LDA predicts that cubic AlN (space group Fm-3m) has a highest Γ-point phonon frequency of the simulation cell of 736.5 cm-1.
PBE predicts that Al substituting for In in CdIn2O4 (space group I41/amd) (1 in 8) has a calculated widest band gap in the vicinity of the Fermi level of 0.931 eV and a calculated occupied-unoccupied gap of 0.931 eV.
PBE predicts that P substituting for O (next to 1 Ta) in YScTa2O8 (space group P2) (1 in 16) has a cell spin magnetic moment of 1 Bohr magnetons and a largest atomic spin magnetic moment of 0.317 Bohr magnetons.
PBEsol predicts that a (10-10) slab of wurtzite HgS (film thickness 7.2 Å) has an ionization potential (IP) of 5.50 eV. Experimentally, HgS (phase not stated) has an ionisation energy of 5.9 eV (photoelectric threshold).
PBE gives the neutral H interstitial in tetragonal Pt2Si (periodic cell with 24 atoms) an average DOS within approximately ±0.4 eV of the Fermi level of 0.292 states/eV per atom.
PBEsol predicts that a (11-20) slab of hexagonal LiRh (space group P-6m2) (film thickness 7.9 Å) has a WF of 3.50 eV.
PW91 predicts that the (110) surface of CoCuAs4 (space group P-1) (11.6 Å film) (remark: doubtful: it includes the strain energy of another functional's geometry) has a surface energy per unit area of 0.41 J m-2.
PBE gives a (010) slab of orthorhombic CHf2N (space group Pmmn) (film thickness 6.9 Å) a WF of 2.84 eV.
r2SCAN predicts that a (11-20) slab of rhombohedral C2TiZr (space group R-3m) (film thickness 9.6 Å) (remark: doubtful: it includes the strain energy of another functional's geometry) has a surface energy per unit area of 3.48 J m-2.
PBE gives NbSiAs (space group P4/nmm) an average volume per atom of 16.3 Å³/atom. In the lab, it shows a volume of 16.04 Å³/atom (diffraction).
MACE-MPA-0 (machine-learned potential) predicts that tetragonal O9Pb2SrTi3 (space group P4mm) has a G_VRH of 35.38 GPa, a Hill-averaged Young's modulus of 89.33 GPa, a C11 of 181.9 GPa, a C12 of 81.77 GPa, a C13 of 50.84 GPa and a C33 of 41.01 GPa.
PBEsol predicts that a neutral Ce-on-Al antisite in CeAl2 (space group Fd-3m) (24-atom cell) has an average outward breathing displacement of the defect's nearest neighbours of 0.137 Å and a maximum displacement of a host atom from its unrelaxed position of 0.153 Å.
PBEsol gives monoclinic AgAl5 (space group C2/m) an average DOS within approximately ±0.2 eV of the Fermi level of 0.348 states/eV per atom.
r2SCAN predicts that the neutral C interstitial in trigonal AlIr (space group P3m1) (biaxially strained by -3% in the (0001) plane, supercell of 32 atoms, aluminum-rich) (remark: doubtful: it includes the strain energy of another functional's geometry) has a formation energy E_f of 1.58 eV.
PET-OMAD-S (machine-learned potential) predicts that a (110) slab of tetragonal PdPt (space group I41/amd) (film thickness 8.4 Å) has a surface energy per unit area of 2.08 J m-2.
PBE0@PBE predicts that the (100) surface of K2PtH4 (space group I4/mmm) (8.5 Å film) has an ionization potential (IP) of 6.38 eV.
PBE predicts that SnGe3SeSTe2 (space group Pm) has a calculated density of 5.452 g/cm^3, a mean nearest-neighbour (NN) spacing of 2.690 Å, a lattice constant a of 6.095 Å, a lattice parameter b of 4.122 Å, a unit-cell parameter c of 8.601 Å and a cell angle beta (conventional cell) of 97.78 °.
LDA predicts that Bi substituting for Sn in HfSnO4 (space group Cmmm) (under +3% of biaxial strain in the (001) plane ({001} on the underlying tetragonal axes), 1 in 4) (remark: doubtful) has a cell spin magnetic moment of 0.000 Bohr magnetons and a largest atomic spin magnetic moment of 0.000 Bohr magnetons.
r2SCAN predicts that the (11-20) surface of Ga2NAs (space group P3m1) (5.4 Å film) (remark: doubtful: it includes the strain energy of another functional's geometry) has a surface energy per unit area of 0.40 J m-2.
MS2 predicts that a (11-20) slab of rhombohedral Pb2SSe (space group R-3m) (film thickness 6.5 Å) (remark: doubtful: it includes the strain energy of another functional's geometry) has a surface energy per unit area of 0.63 J m-2.
PBE gives AlPO4 (space group P21) an average volume per atom of 16.2 Å³/atom. When AlPO4 (P3221) is measured, the volume is 12.88 Å³/atom (298 K, diffraction).
HSEsol predicts that a (11-20) slab of hexagonal Al2CO (space group P-6m2) (film thickness 6.9 Å) has an EA of 2.63 eV.
PBE gives a (101) slab of tetragonal As2BaCo2 (space group I4/mmm) (film thickness 11.0 Å) an average DOS within approximately ±0.2 eV of the Fermi level of 0.808 states/eV per atom.
PBE predicts that hexagonal CoRh (space group P-6m2) has a ΔHf of 0.05 eV atom⁻¹.
LDA gives a (110) slab of L10-ordered GaMn (film thickness 15.1 Å) a magnetization M of 1.36 μB/atom.
PBEsol predicts that Ta2O5 (space group Cmmm) has a calculated direct band gap of 2.764 eV. Experiment gives Ta2O5 (Amm2) a band gap of 4.0 eV (powder, diffuse reflectance).
revPBE predicts that a (100) slab of monoclinic CdHf4Pt (space group C2/m) (film thickness 22.6 Å) has an average DOS within approximately ±0.2 eV of the Fermi level of 0.940 states/eV per atom.
r2SCAN gives rhombohedral LiNaNbO6Ta (space group R3) (remark: doubtful) an effective mass of electrons of 2.40 m0.
PBE+D3(BJ) gives a neutral Ti vacancy in 1T-Se2Ti (periodic cell with 27 atoms) an average outward breathing displacement of the defect's nearest neighbours of 0.002 Å and a maximum displacement of a host atom from its unrelaxed position of 0.042 Å.
PBEsol predicts that Ge replacing Al in orthorhombic AlGaN2 (space group Pmc21) (1 out of 8) (remark: doubtful: it includes the strain energy of another functional's geometry) has an energy of substitution of 4.10 eV.
MACE-MPA-0+D3(BJ) (machine-learned potential) predicts that monoclinic Ge3N8Si3 (space group Pm) has a ΔHf of -0.74 eV atom⁻¹.
PBEsol predicts that trigonal HgN2Sn (space group P3m1) has an average DOS within approximately ±0.2 eV of the Fermi level of 0.254 states/eV per atom and a mean Fermi velocity ⟨vF⟩ of 1.718 10⁵ m/s.